First-principles data

| Formula | Symmetry | System | Functional | Remark | Result | expt. |
|---|---|---|---|---|---|---|
| YCu | Pm-3m | at 3 GPa | PBEsol | - | D(E) averaged from about 0.2 eV below to about 0.2 eV above EF 0.572 states/eV per atom; average vF 5.939 10⁵ m/s; direction-averaged ωp 5.351 eV; ρ × λ (directional average) 10.82 10⁻¹⁶ Ω m² | - |
| orthorhombic PdPtNi6 | Pmm2 | magnetic moments reversed on every other (100) plane | PBEsol | - | D(E) averaged from about 0.2 eV below to about 0.2 eV above EF 2.717 states/eV per atom; max. atomic spin moment ms 0.308 Bohr magnetons; energy with respect to the ferromagnetically initialized state 53.07 meV per Ni atom | - |
| Si6C5Ge | Cm | +2.4% biaxial strain in the (001) plane | LDA | - | calculated band-gap energy 0.0 eV | - |
| AgAuI2 | P3m1 | - | HSE06 | - | calculated band-gap energy 1.3 eV | - |
| orthorhombic In3GaP4 | Amm2 | biaxially strained by +0.75% in the (001) plane | HSE06@PBE | - | calculated minimum direct energy gap 1.295 eV | In0.75Ga0.25P (P63mc): band gap 1.6 eV (nanostructure, 10 K, photoluminescence assigned to band-to-band emission) |
| monoclinic HfWO5 | Pm | - | LAK | doubtful: it includes the strain energy of another functional's geometry | E_form -2.9 eV atom⁻¹ | - |
| KLaTi2O6 | P4/mmm | -2.4% biaxial strain in the (001) plane, other dimensions held | PBE | doubtful | electron band mass 0.60 m_e | - |
| monoclinic NaScAl4 | Pm | - | PBEsol | - | mean atomic volume 19 Å3/atom | - |